Computed values

tetragonal cerium silver antimonide (CeAgSb2) (P4/nmm) by DFT (LDA) -> largest spin moment on one atom 0.522 μB [experiment: ordered moment 0.33 μB (tetragonal ZrCuSi2 type, for Ce, neutron powder diffraction)]
spinel cadmium chromium sulfide (Fd-3m), spin-polarized, FM by rSCAN -> largest spin moment on one atom 2.914 μB [experiment: CdCr2S4 (normal cubic spinel, Fd-3m): ordered moment 3 μB (single crystal, for Cr, 2 K, SQUID magnetometry)]
tetragonal potassium sodium iron fluoride (KNaFeF4) (I4mm), 12 GPa by DFT (r2SCAN) -> largest spin moment on one atom 3.324 μB
R-manganese dioxide by PBE+D3(BJ) (remark: not the ground state) -> largest spin moment on one atom 2.789 μB [experiment: MnO2 (P42/mnm): ordered moment 2.34 μB (for Mn)]
monoclinic cadmium manganese telluride (CdMnTe2) (Cm), +3% strain along [100], no Poisson relaxation by hybrid DFT (HSE06) -> largest spin moment on one atom 4.447 μB
Na4CuPdF8 (P-1), +2.4% biaxial strain in the (001) plane by DFT (r2SCAN) -> largest spin moment on one atom 0.760 μB, energy relative to the unstrained cell 3.231 meV/atom, mean in-plane stress, positive in tension 1.623 GPa
monoclinic In2V2O3S3 (C2) by hybrid DFT (HSE06) -> largest spin moment on one atom 1.463 μB
monoclinic SbFeO2F2 (C2/c), 2 GPa by DFT (r2SCAN) -> largest spin moment on one atom 4.158 μB
MnFe2Al (I4/mmm), +1.5% biaxial strain in the (100) plane by DFT (r2SCAN) -> largest spin moment on one atom 3.581 μB
orthorhombic chromium niobate (CrNbO4) (Cmmm), AFM stacking of FM (001) layers by hybrid DFT (HSE06) -> largest spin moment on one atom 2.461 μB
Ta7Mn6C8 (P6/m) by DFT (PBE) -> largest spin moment on one atom 1.070 μB
Mn2STe (P21/m) by DFT (PBE) -> largest spin moment on one atom 4.063 μB